Computed values

When MgSn2O3 (P21/m) is calculated with PBE+D3(BJ), the atomic volume is 17.1 A^3/atom.
We ran mBJ on Ag2BiGaO4 (P-3m1) and found that its hole eff. mass (directional harmonic avg.) is 1.905 m_e.
We ran PBEsol on Si2GeN4 (P2_1/m) (+2% strain along the [010] axis, no transverse cell relaxation) and found that its hole eff. mass (directional harmonic avg.) is 1.073 m_e, its strain energy is 6.502 meV per atom and its σ (uniaxial, tension positive) is 9.213 GPa.
We ran PBEsol on Mg5Zn2O7 (I4/mmm) and found that its hole eff. mass (directional harmonic avg.) is 0.859 m_e.
When V4InC3 (P6_3/mmc) is calculated with PET-OMAD-S (machine-learned potential), the stiffness matrix element C44 is 124.7 GPa, the Poisson's ratio νH in the Hill approximation is 0.247, the aggregate compressional wave velocity VP is 7.297 km s⁻¹, the polycrystalline transverse sound velocity is 4.231 km s⁻¹ and the Debye temperature ΘD from the average sound velocity is 632.5 K.
When omega-Ti ((10-10)-plane biaxial strain: +3%) is calculated with r2SCAN, the lowest optical-branch frequency at the BZ center (negative for an imaginary mode) is 131.6 cm-1.
We ran PBE on TaHfN (P4/nmm) and found that its formation energy from the elements is -0.71 eV/atom.
We ran LDA on TiMoSi4 (F222) (ε_[100] = -2%, uniaxial) and found that its DOS within ~0.2 eV of EF is 0.352 states/eV per atom.
When InGa2AlO6 (R3) is calculated with PBEsol, the effective mass of electrons is 0.24 m_e.
We ran LAK on Sc2GaN3 (Immm) and found that its calculated electronic band gap is 1.54 eV.
When Ba3ZrTi2O9 (Amm2) (+3% equibiaxial strain in (100), other strain components zero) is calculated with PBE (remark: doubtful), the strain energy is 15.04 meV per atom.
When PbSi11 (Cm) is calculated with PET-MAD-S 1.6 (machine-learned potential), the lowest optical-branch frequency at the BZ center (negative for an imaginary mode) is 59.27 cm-1.
We ran MACE-MPA-0 (machine-learned potential) on Mg3ZnO4 (R-3m) and found that its atomic volume is 9.8 A^3/atom.
When Ni2Co3AgAl6 (P-3m1) is calculated with PBE, the density ρ is 6.196 g/cc, the ⟨dNN⟩ is 2.474 Å, the lattice parameter along the a axis is 4.125 Å, the c-axis lattice parameter is 10.26 Å and the mean Ni-site bond distance (CN = 8) is 2.502 Å.
We ran PBEsol on Mg5S4Se (Cm) and found that its effective mass of electrons is 0.24 m_e.
When BaCaTi2O6 (Imm2) (-3% strain along the [100] axis, no transverse cell relaxation) is calculated with PBE, the ⟨dNN⟩ is 2.013 Å and the d_min(Ti–first shell) is 1.848 Å.
When SnSiGe8C2 (Cm) ((010)-plane biaxial strain: -0.8%) is calculated with PBE+D3(BJ), the DOS within ~0.4 eV of EF is 0.097 states/eV per atom.
We ran PET-OMat-S (machine-learned potential) on Pd3Hg (I4/mmm) and found that its formation energy from the elements is -0.13 eV/atom.
We ran GW (G₀W₀@LDA) on α-Li2O (pressure: 12 GPa) and found that its calculated direct band gap is 9.291 eV.
We ran r2SCAN on spinel CdCo2O4 and found that its highest spin magnetic moment among all atomic sites is 0.000 Bohr magnetons.
Measurements on SiC (phase not stated) find a formation enthalpy of -65.3 kJ/mol, or -0.338 eV/atom (298 K). We ran r2SCAN on 21R-SiC (R3m) (remark: doubtful: it includes the strain energy of another functional's geometry) and found that its formation energy from the elements is -0.36 eV/atom.
In experiments on unstrained GaP0.5As0.5 (alloy, F-43m), the band gap is 2.05 eV. When Ga2PAs (P-4m2) (+1% equibiaxial strain in (100), other strain components zero) is calculated with r2SCAN, the calculated electronic band gap is 1.38 eV.
When Zn2SnSiO6 (R3) (+2.4% equibiaxial strain in (0001), other strain components zero) is calculated with HSE06@PBE, the calculated electronic band gap is 3.72 eV.
We ran HSE06@PBE on Cs2TlGaBr3F3 (R3m) and found that its calculated electronic band gap is 2.30 eV.
When Hf2TiVO8 (P2/m) is calculated with WC (remark: doubtful: it includes the strain energy of another functional's geometry), the formation energy from the elements is -3.05 eV/atom.
When TlAlH4 (P4/mmm) is calculated with SevenNet-l3i5 (machine-learned potential) (remark: without LO-TO splitting), the highest phonon wavenumber at q = 0 (without LO–TO splitting) is 1431 cm-1.
When GeSiO4 (C2) (ε_[100] = -1.2%, uniaxial) is calculated with PBE, the strain energy is 0.581 meV per atom and the σ (uniaxial, tension positive) is -0.716 GPa.
In the lab, AgNO3 (Pbca) shows a volume of 12.97 Å³/atom (diffraction). When AgNO3 (R-3c) is calculated with PET-OMAD-S (machine-learned potential), the atomic volume is 12.8 A^3/atom.
We ran PBE on Ba2ZnMoO6 (Fm-3m) and found that its atomic volume is 13.8 A^3/atom.
When MnFeSe2 (P-3m1) (-0.8% uniaxial strain along [0001]) is calculated with optB88-vdW, the magnetization M is 1.24 μB/atom.
When GaIn3Sb4 (Amm2) is calculated with r2SCAN, the B0 is 45 GPa.
We ran SevenNet-l3i5 (machine-learned potential) on W3CrO12 (P4/mmm) and found that its B0 is 159 GPa.